| compound | symmetry | case | theory | result | expt. |
|---|---|---|---|---|---|
| NiAu | P4/nmm | at 6 GPa | DFT-LDA | density of states within about 0.2 eV of the Fermi level 1.127 states/eV per atom; mean Fermi velocity 2.217 10⁵ m/s; spin polarisation near the Fermi level -55.33 %; largest spin moment on one atom 0.414 μB | - |
| SrCaPt$_{2}$Ga | Imm2 | (010)-plane biaxial strain: -1.5%, cell clamped out of plane | r²SCAN+SOC | density of states within about 0.2 eV of the Fermi level 0.351 states/eV per atom | - |
| SrCdSn | P63mc | - | r2SCAN meta-GGA | density of states within about 0.2 eV of the Fermi level 0.060 states/eV per atom | - |
| ordered Ta$_{0.4}$Nb$_{0.6}$N | P-6m2 | - | DFT-LDA | density of states within about 0.2 eV of the Fermi level 0.095 states/eV per atom | - |
| La$_{2}$IrNi | R3m | - | rVV10 | density of states within about 0.2 eV of the Fermi level 1.050 states/eV per atom | - |
| Zr$_{3}$N$_{2}$ | R-3m | - | HSE06 hybrid DFT | density of states within about 0.2 eV of the Fermi level 0.293 states/eV per atom | - |
| Nb$_{3}$CN$_{2}$ | Amm2 | - | rev-vdW-DF2 | density of states within about 0.2 eV of the Fermi level 0.257 states/eV per atom | - |
| Ba2Y2LiAg3 | I4mm | -1.5% uniaxial strain along [001] | GGA-PBEsol | density of states within about 0.2 eV of the Fermi level 0.877 states/eV per atom; energy relative to the unstrained cell 0.797 meV/atom; uniaxial stress, positive in tension -0.627 GPa | - |
| CaZn$_{2}$P | Cm | keeping the CaAu$_{2}$P lattice | r2SCAN meta-GGA | density of states within about 0.2 eV of the Fermi level 0.362 states/eV per atom; mean Fermi velocity 5.509 10⁵ m/s; Drude plasma energy (mean over directions) 3.896 eV; resistivity times mean free path, ρλ (mean over directions) 19.95 10⁻¹⁶ Ω m² | - |
| ZrAl$_{3}$ | Pm-3m | external pressure of 12 GPa | r2SCAN meta-GGA | density of states within about 0.2 eV of the Fermi level 0.387 states/eV per atom; mean Fermi velocity 8.147 10⁵ m/s | - |
| TiCo2Ge | Fm-3m | +1% biaxial strain in the (110) plane | SCAN | density of states within about 0.2 eV of the Fermi level 0.202 states/eV per atom; mean Fermi velocity 4.476 10⁵ m/s; spin polarisation near the Fermi level 99.97 %; largest spin moment on one atom 1.200 μB | - |
| W$_{2}$B | I4/mcm | (110)-plane biaxial strain: +1.5%, cell clamped out of plane | AM05 | density of states within about 0.2 eV of the Fermi level 0.589 states/eV per atom | - |
| PtIn$_{4}$ | Pm-3m | keeping the CoIn$_{4}$ lattice | rev-vdW-DF2 | density of states within about 0.2 eV of the Fermi level 0.455 states/eV per atom | - |
| V$_{4}$GaSnC$_{2}$ | P-6m2 | - | r²SCAN+SOC | density of states within about 0.2 eV of the Fermi level 0.608 states/eV per atom | - |
| GeSi4C | Cm | - | r²SCAN+SOC | density of states within about 0.2 eV of the Fermi level 0.048 states/eV per atom | - |
| CaAgCuSi2 | I-4m2 | at 4.5 GPa | GGA-PBEsol | density of states within about 0.2 eV of the Fermi level 0.270 states/eV per atom | - |
| LaAu$_{2}$Si$_{2}$ | I4/mmm | - | vdW-DF-cx | density of states within about 0.2 eV of the Fermi level 0.277 states/eV per atom | - |
| SrPt$_{4}$Ag | F-43m | - | SCAN | density of states within about 0.2 eV of the Fermi level 0.568 states/eV per atom | - |
| AlB2-type CrB$_{2}$ | - | shear strain of +1.5% between the [1-100] and [11-20] directions | r2SCAN meta-GGA | density of states within about 0.2 eV of the Fermi level 0.399 states/eV per atom; mean Fermi velocity 3.215 10⁵ m/s; spin polarisation near the Fermi level 68.09 %; largest spin moment on one atom 2.075 μB; energy relative to the unstrained cell 1.336 meV/atom; shear stress 3.583 GPa | CrB2 (P6/mmm): ordered moment = 0.5 μB (for Cr, in a cycloidal order, by neutron scattering, on a very thin sample) |
| FePd2Cu | P4/mmm | -1.5% uniaxial strain along [001] | optPBE-vdW | density of states within about 0.2 eV of the Fermi level 0.731 states/eV per atom; mean Fermi velocity 4.090 10⁵ m/s; spin polarisation near the Fermi level -60.35 %; largest spin moment on one atom 3.027 μB; energy relative to the unstrained cell 0.540 meV/atom; uniaxial stress, positive in tension -0.750 GPa | - |
| ordered Ti$_{0.5}$Hf$_{0.5}$Cr$_{2}$ | F-43m | - | r2SCAN meta-GGA | density of states within about 0.2 eV of the Fermi level 0.506 states/eV per atom | - |
| MgGa$_{2}$ | Fd-3m | - | MN12-SX | density of states within about 0.2 eV of the Fermi level 0.356 states/eV per atom | - |
| TiAgAl | P6$_{3}$/mmc | - | TPSS | density of states within about 0.2 eV of the Fermi level 0.944 states/eV per atom | - |
| La2CdO2 | I4/mmm | - | DFT-LDA | density of states within about 0.2 eV of the Fermi level 0.652 states/eV per atom | - |
| ZrSi$_{2}$ | Cmcm | under uniaxial strain of -3% in the [100] direction | LAK | density of states within about 0.2 eV of the Fermi level 0.210 states/eV per atom | - |
| V$_{2}$Ni | Fmmm | - | DFT-LDA | density of states within about 0.2 eV of the Fermi level 1.000 states/eV per atom; mean Fermi velocity 3.315 10⁵ m/s | - |
| NbSiAs | P4/nmm | keeping the NbSiSb lattice | optB88-vdW | density of states within about 0.2 eV of the Fermi level 0.288 states/eV per atom | - |
| gamma-TiAl | P4/mmm | - | BEEF-vdW | density of states within about 0.2 eV of the Fermi level 0.922 states/eV per atom; mean Fermi velocity 3.607 10⁵ m/s | - |
| Pt$_{2}$Pb$_{3}$Se$_{2}$Te$_{3}$ | R3m | - | SG4 | density of states within about 0.2 eV of the Fermi level 0.420 states/eV per atom | - |
| BaCu$_{2}$Al | R-3m | - | optB86b-vdW | density of states within about 0.2 eV of the Fermi level 0.527 states/eV per atom; mean Fermi velocity 5.634 10⁵ m/s | - |
| AgCuAl2 | P63mc | on the lattice of IrCuAl2 | HSE06 hybrid DFT | density of states within about 0.2 eV of the Fermi level 0.194 states/eV per atom | - |
| Ca$_{2}$Au$_{2}$CoNiP$_{4}$ | C222 | - | r2SCAN meta-GGA | density of states within about 0.2 eV of the Fermi level 0.293 states/eV per atom; spin polarisation near the Fermi level -25.39 % | - |